Computed values

* cubic HgTe (mercuric telluride) (space group F-43m), same cell size and shape as CdTe: GGA-PBEsol incompressibility 47 GPa; vs measured: unstrained HgTe (zincblende, F-43m): bulk modulus 43 GPa
* zinc blende titanium monocarbide (space group F-43m): PET-OMAD-S (machine-learned potential) incompressibility 163 GPa; vs measured: TiC (Fm-3m): bulk modulus 241 GPa (single crystal, 298 K)
* trigonal CoAgAl2 (space group P3m1): EAM (force field) (remark: doubtful: it relaxed to a cell whose proportions differ from the given one's by over 8%) incompressibility 104 GPa
* orthorhombic CoAgSn8 (space group C222): SevenNet-l3i5 (machine-learned potential) incompressibility 47 GPa
* monoclinic HgZn4S3Se2 (space group Cm): PET-MAD-S 1.6 (machine-learned potential) incompressibility 64 GPa
* monoclinic HfZrNb2O8 (space group Pm): SevenNet-l3i5 (machine-learned potential) (remark: doubtful: it relaxed to a cell whose proportions differ from the given one's by over 8%) incompressibility 106 GPa
* trigonal SiSSe (space group P3m1): PET-OMat-S+D3(BJ) (machine-learned potential) incompressibility 51 GPa
* rhombohedral LiBiO3 (lithium bismuthate) (space group R-3): PBE+D3 incompressibility 70 GPa
* Sc2InYN4 (space group P4/mmm): GGA-PBEsol incompressibility 189 GPa
* trigonal CaMg2Bi2 (space group P-3m1): GGA-PBEsol incompressibility 38 GPa; vs measured: bulk modulus 37 GPa (synchrotron XRD in a diamond anvil cell)
* wurtzite CdTe (space group P63mc): GGA-PBE incompressibility 35 GPa; vs measured: CdTe (zincblende, F-43m): bulk modulus 42.4 GPa
* cubic NbTaMo2 (space group Fm-3m): GGA-PBE incompressibility 225 GPa
* trigonal LiCrAsI (space group P3m1): MACE-MPA-0 (machine-learned potential) incompressibility 35 GPa
* rhombohedral InAlO3 (space group R32): SevenNet-l3i5 (machine-learned potential) incompressibility 189 GPa
* monoclinic In2Y3Al3N8 (space group Pm): PET-OMat-S (machine-learned potential) incompressibility 130 GPa
* monoclinic YIn4N5 (space group C2/m): GGA-PBEsol incompressibility 173 GPa
* InB3P4 (space group P-43m): GGA-PBE incompressibility 117 GPa
* Au2Na (space group Fd-3m): GGA-PBEsol incompressibility 87 GPa
* orthorhombic TaNbP2 (space group Imm2): GGA-PBE incompressibility 197 GPa
* tetragonal Rb2Sn2O5 (space group P4/mmm): SevenNet-l3i5 (machine-learned potential) incompressibility 75 GPa
* tetragonal Ga2AlP3 (space group I-4m2): SevenNet-l3i5 (machine-learned potential) incompressibility 78 GPa
* CsCl-type LiHg: GGA-PBEsol incompressibility 41 GPa
* cubic MoOs2Al (space group Fm-3m): GGA-PBE incompressibility 282 GPa
* cubic Co3Fe (space group Pm-3m): GGA-PBEsol incompressibility 226 GPa